{"formula": "Hf3Ru2Cu", "sg": "P4/mmm", "xc": "SG4", "atomic volume [Å³/atom]": 16.5}
{"formula": "In2Si2S3O3", "sg": "P1", "xc": "PET-MAD-S 1.6 (machine-learned potential)", "lowest optical-branch frequency at the BZ center (negative for an imaginary mode) [cm^-1]": 61.19}
{"formula": "Pb4MgS3Se2", "sg": "I4mm", "xc": "PBEsol", "formation energy [eV/atom]": -0.67}
{"formula": "ordered Sr₀.₅Ca₀.₅Sc₂O₄", "sg": "F4̄3m, No. 216", "case": "ε_biax = +2.25% in the (110) plane, all other strains zero", "xc": "r²SCANh", "theoretical bandgap [eV]": 5.05}
{"formula": "ThCr2Si2-type SrCo₂Si₂", "xc": "r2SCAN", "lowest optical-branch frequency at the BZ center (negative for an imaginary mode) [cm^-1]": 153.9}
{"formula": "PbCdSSe", "sg": "P3m1, No. 156", "xc": "PBEsol", "remark": "doubtful", "conduction-band effective mass [m0]": 0.20}
{"formula": "NaAlAsH", "sg": "P6₃mc, No. 186", "case": "lattice parameters set to NaAlPH values", "xc": "CAM-B3LYP", "lowest optical-branch frequency at the BZ center (negative for an imaginary mode) [cm^-1]": 62.91}
{"formula": "lanthanum thallium selenide (LaTlSe₂)", "sg": "R3̄m, No. 166", "xc": "r2SCAN", "formation energy [eV/atom]": -1.67}
{"formula": "ZnPt2In", "sg": "Pmm2", "xc": "MACE-MPA-0 (machine-learned potential)", "atomic volume [Å³/atom]": 16.5}
{"formula": "strontium cadmium nitride (SrCd₂N₂)", "sg": "P3̄m1, No. 164", "xc": "PBEsol", "remark": "doubtful: it relaxed to a cell whose proportions differ from the given one's by over 8%", "atomic volume [Å³/atom]": 16.1}
{"formula": "CoPd₃ intermetallic", "sg": "P4/mmm, No. 123", "xc": "r2SCAN", "remark": "doubtful", "mean magnitude of the group velocity on the Fermi surface [10⁵ m/s]": 3.935}
{"formula": "RhCu₈ intermetallic", "sg": "I4/mmm, No. 139", "xc": "BEEF-vdW", "atomic volume [Å³/atom]": 12.6}
{"formula": "Ti₂TaSn intermetallic", "sg": "Ama2, No. 40", "xc": "OFR2", "remark": "doubtful: it includes the strain energy of another functional's geometry", "formation energy [eV/atom]": -0.22}
{"formula": "In4P3Sb", "sg": "R3m", "xc": "HSEsol", "lowest optical-branch frequency at the BZ center (negative for an imaginary mode) [cm^-1]": 34.26}
{"formula": "ordered Sn₀.₂₅Si₀.₇₅", "sg": "P4̄m2, No. 115", "case": "uniaxial [100] strain of +1.5%", "xc": "PET-MAD-S 1.6 (machine-learned potential)", "atomic volume [Å³/atom]": 23.7}
{"formula": "β-cristobalite SiO2", "sg": "I-42d", "case": "+4.5% biaxial strain in the (110) plane, other dimensions held", "xc": "r²SCAN+D3(BJ)", "theoretical smallest direct gap [eV]": 6.231, "lab value": "unstrained SiO2 (P42/mnm): optical gap = 8.75 eV (single crystal, 290 K, optical absorption threshold)"}